{"compound": "NiSn2F6", "space_group": "P-3", "system": "spins alternating (10-10) planes", "method": "B3LYP", "largest spin moment on one atom [μB]": 1.770}
{"compound": "AmCl3", "space_group": "P63/m", "method": "MS-PBEl", "largest spin moment on one atom [μB]": 6.110}
{"compound": "GaMnInF6", "space_group": "P312", "method": "TASK", "largest spin moment on one atom [μB]": 4.698}
{"compound": "Ni3SrO4", "space_group": "Pm-3n", "system": "on the lattice of CaNi3O4", "method": "HSE03", "largest spin moment on one atom [μB]": 0.000}
{"compound": "Fe2Na6O5", "space_group": "Cm", "method": "SOGGA", "largest spin moment on one atom [μB]": 3.264}
{"compound": "lanthanum gadolinium oxide", "space_group": "P2/c", "method": "HISS", "largest spin moment on one atom [μB]": 6.918}
{"compound": "CCoTS", "space_group": "Fmm2", "system": "-3% uniaxial strain along [010]", "method": "LDA", "largest spin moment on one atom [μB]": 1.622}
{"compound": "GdSH", "space_group": "P4/nmm", "system": "at 6 GPa", "method": "r²SCAN", "largest spin moment on one atom [μB]": 6.767}
{"compound": "W2MnRu3", "space_group": "P4/mmm", "method": "PBEsol", "remark": "not the ground state; doubtful", "largest spin moment on one atom [μB]": 0.639}
{"compound": "chromium orthovanadate", "space_group": "C2/m", "system": "on the lattice of NiVO4", "method": "HSE06", "largest spin moment on one atom [μB]": 2.444, "measured": "unstrained CrVO4 (Cmcm): ordered moment 2.1 μB (powder, for Cr, 4.2 K, low-resolution neutron diffraction)"}
{"compound": "Cr2Ca6O", "space_group": "Fm-3m", "method": "HISS", "remark": "not the ground state", "largest spin moment on one atom [μB]": 4.797}
{"compound": "Mn2Li14O9", "space_group": "P-3", "system": "+2% biaxial strain in the (0001) plane", "method": "r²SCAN+rVV10", "largest spin moment on one atom [μB]": 3.981, "energy relative to the unstrained cell [meV/atom]": 3.326, "mean in-plane stress, positive in tension [GPa]": 2.824}